First-principles data

1. HfPtS4 (P2/m), (100) biaxial strain, ε∥ = +2%, ε⊥ = 0: optB86b-vdW calculated lowest direct band-gap energy E_dir 0.969 eV
2. KLaSn2O6 (P4/mmm), under biaxial strain of +0.8% in the (001) plane: vdW-DF-cx calculated lowest direct band-gap energy E_dir 1.965 eV
3. CdTeMoO6 (P-421m): r²SCAN+rVV10 calculated lowest direct band-gap energy E_dir 3.491 eV; vs experimental value: band gap = 3.59 eV (tetragonal)
4. SbPO5 (Cc), on the lattice of AsPO5: HSE06@PBE calculated lowest direct band-gap energy E_dir 3.389 eV
5. TiGeO4 (P-4m2), under 8 GPa pressure: DFT-HSE06 calculated lowest direct band-gap energy E_dir 3.694 eV
6. Ge2ZrSnO6 (I4mm), under 6 GPa pressure: DFT-PBEsol calculated lowest direct band-gap energy E_dir 2.413 eV
7. pyrite-type HAlO2, +1.6% strain applied along the [001] axis: HSE06@PBE calculated lowest direct band-gap energy E_dir 7.251 eV
8. WMoS3Se (P3m1), under biaxial strain of -1% in the (0001) plane: HSE06@PBE calculated lowest direct band-gap energy E_dir 1.802 eV
9. marcasite-type FeSe2 (Pnnm), +1.2% strain applied along the [010] axis: DFT (LDA) (remark: doubtful) calculated lowest direct band-gap energy E_dir 0.853 eV
10. Sn3GeSi2N8 (Imm2), under biaxial strain of -2.4% in the (010) plane: HSE06@PBE calculated lowest direct band-gap energy E_dir 1.904 eV
11. MgZn4O5 (R3m): BLYP calculated lowest direct band-gap energy E_dir 1.232 eV; vs experimental value: Zn0.8Mg0.2O (alloy, Fm-3m): smallest direct gap = 4.73 eV (film, abstract says band gap)
12. YScB2O6 (R-3): HSE03 calculated lowest direct band-gap energy E_dir 6.286 eV
13. cubic BAs (F-43m), +2.25% shear strain between [110] and [001]: GW (G0W0@PBE) calculated lowest direct band-gap energy E_dir 3.811 eV; vs experimental value: unstrained BAs (F-43m): smallest direct gap = 4.12 eV (298 K, ellipsometry)
14. NaO4I (I41/a): DFT (LDA) calculated lowest direct band-gap energy E_dir 1.783 eV
15. TiSnF8, two-dimensional (2D) nanosheet, -2% in-plane biaxial strain: DFT-PBEsol calculated lowest direct band-gap energy E_dir 3.833 eV
16. Y3C2Br (P-3m1): GW (G0W0@PBE) calculated lowest direct band-gap energy E_dir 0.340 eV
17. GaAlBN3 (P3m1): DFT-HSE06 calculated lowest direct band-gap energy E_dir 4.563 eV
18. HfZrS4 (I-4m2): HSE06@PBE calculated lowest direct band-gap energy E_dir 1.676 eV
19. ZrSSe, sheet: DFT-PBEsol calculated lowest direct band-gap energy E_dir 0.493 eV
20. Mo2SSe2Te (P3m1), under biaxial strain of +1.5% in the (0001) plane: HSE06@PBE calculated lowest direct band-gap energy E_dir 1.848 eV
21. rhombohedral Al4C3, -1% strain applied along the [0001] axis: DFT-PBE calculated lowest direct band-gap energy E_dir 1.962 eV
22. BaPbSn2S4 (C2/m), +0.5% biaxial strain in the (010) plane: DFT-r2SCAN calculated lowest direct band-gap energy E_dir 1.159 eV
23. hexagonal diamond Si (P63/mmc): DFT-HSE06 calculated lowest direct band-gap energy E_dir 1.726 eV; vs experimental value: Si (Fd-3m): smallest direct gap = 3.43 eV (0 K, at zone centre)
24. Al5GaP6 (P31m): PBE+D3 calculated lowest direct band-gap energy E_dir 2.208 eV
25. SnGeSiN4 (P21/m), under biaxial strain of -2% in the (001) plane: DFT (LDA) calculated lowest direct band-gap energy E_dir 1.933 eV
26. BaZrS3 (Pnma), lattice parameters set to BaZrSe3 values: DFT-HSE06 calculated lowest direct band-gap energy E_dir 1.835 eV; vs experimental value: unstrained BaZrS3 (perovskite, Pnma): band gap = 1.73 eV (direct, UV-Vis and photoluminescence)
27. Mg2SbI (R3m): vdW-DF2 (remark: doubtful: the gap is so narrow that the bands may be crossed or inverted) calculated lowest direct band-gap energy E_dir 0.106 eV
28. YSi2NbO8 (I-4): GW (G0W0@PBE) calculated lowest direct band-gap energy E_dir 4.511 eV
29. ZrSnPtSe6 (R3): DFT (LDA) calculated lowest direct band-gap energy E_dir 0.717 eV
30. TaSbO5 (Pmc21): DFT-PBEsol calculated lowest direct band-gap energy E_dir 2.163 eV
31. BiSbSeTe2 (P21/m): HSE06+D3(BJ) calculated lowest direct band-gap energy E_dir 0.595 eV
32. YGaO3 (R32), lattice parameters set to YAlO3 values: B3LYP calculated lowest direct band-gap energy E_dir 5.556 eV